## CsBrCl2 in R-3m, #166
HSE06 results
electron effective mass: 0.95 mₑ

## TiCo5 in Cmmm, #65
SOGGA11 results
DOS within ~0.4 eV of EF: 1.246 states/eV per atom
electron spin polarization in an energy window around EF: -32.96 %
largest on-site spin moment: 1.278 Bohr magnetons

## Ga2AlIn2As5 in R3m, #160, on the lattice of Ga2AlIn2Sb5
PBEsol results
lowest optical-branch frequency at the BZ center (negative for an imaginary mode): 36.42 cm⁻¹

## BaSrAu4 in C2/m, #12
BEEF-vdW results
calculated band gap: 0.0 eV

## beta-TeO3, at 6 GPa
r2SCAN results
volume per atom: 11 Å3/atom
measured: TeO3 (R-3c) at ambient pressure: volume 11.27 Å³/atom (diffraction)

## Cs4RbCuO2Te in P4/mmm, #123
LDA results
electron effective mass: 0.42 mₑ

## 3R-NbSe2 in R3m, #160
GFN1-xTB (tight binding) results
remark: doubtful: it relaxed to a cell whose proportions differ from the given one's by over 8%
DOS within ~0.4 eV of EF: 1.120 states/eV per atom

## ZnN6 in P21/c, #14, -1.5% uniaxial strain along [010]
rVV10 results
volume per atom: 14 Å3/atom

## CoAl2Cu in P4/mmm
r2SCAN results
DOS within ~0.4 eV of EF: 0.287 states/eV per atom
electron spin polarization in an energy window around EF: -4.75 %
highest zone-center phonon frequency of the computed cell: 396.5 cm⁻¹
largest on-site spin moment: 0.813 Bohr magnetons

## BaPdCuGa in R3m, #160
rev-vdW-DF2 results
DOS within ~0.2 eV of EF: 0.619 states/eV per atom
⟨vF⟩: 5.219 10⁵ m/s
shear modulus (VRH average): 20.30 GPa
VRH-averaged elastic modulus E: 54.08 GPa
single-crystal elastic constant C11: 104.2 GPa
single-crystal elastic constant C12: 49.07 GPa

## ZrHfNbN3 in P3m1, -0.75% biaxial strain in the (0001) plane
rev-vdW-DF2 results
calculated band gap: 0.0 eV

## Ag2TeI4 in I4/m, #87
r2SCAN results
lowest optical-branch frequency at the BZ center (negative for an imaginary mode): 32.63 cm⁻¹
⟨ε∞⟩: 5.957
n_avg (long-wavelength limit, mean over directions): 2.441

## NbO in Pm-3m, #221, at 7.5 GPa
BEEF-vdW results
volume per atom: 12 Å3/atom
measured: NbO (Pm-3m) at ambient pressure: volume 12.44 Å³/atom (diffraction)

## SrAg5 in P6/mmm, #191, on the lattice of SrMg5
HSE06 results
calculated band gap: 0.0 eV

## Co2GaGe in Fm-3m, #225, +1.5% biaxial strain in the (001) plane
HSE06 results
volume per atom: 12 Å3/atom

## CaBi2O6 in P-31m, #162
MACE-MPA-0 (machine-learned potential) results
E_form: -1.5 eV atom⁻¹

## Na6AgAuO2 in P-6m2
r²SCAN50 results
calculated minimum vertical band gap: 3.736 eV

## Na2PbHgCl6 in R3
PBEsol results
reciprocal of the direction-averaged inverse hole effective mass: 1.232 mₑ
shear modulus (VRH average): 7.47 GPa
VRH-averaged elastic modulus E: 20.49 GPa
single-crystal elastic constant C11: 37.02 GPa
single-crystal elastic constant C12: 22.48 GPa
single-crystal elastic constant C13: 21.63 GPa

## MgRu2B2 in P4/mbm, #127
PBEsol results
volume per atom: 10 Å3/atom

## Sc3In2GaN6 in P3m1, #156
HISS results
calculated band gap: 2.9 eV

## Sn2Ge3S2Se3 in R3m, #160
MACE-MPA-0 (machine-learned potential) results
lowest optical-branch frequency at the BZ center (negative for an imaginary mode): 33.17 cm⁻¹

## Mg2Zn2S3Te in R3m, #160, +1.5% biaxial strain in the (0001) plane
r2SCAN results
lowest optical-branch frequency at the BZ center (negative for an imaginary mode): 36.18 cm⁻¹

## CN in Pnnm, #58, -1% uniaxial strain along [010]
HSE06 results
calculated band gap: 5.4 eV

## TaNbAu3 in Cmcm, #63
PET-OMAD-S (machine-learned potential) results
remark: without LO-TO splitting
top zone-centre optical mode: 191 cm⁻¹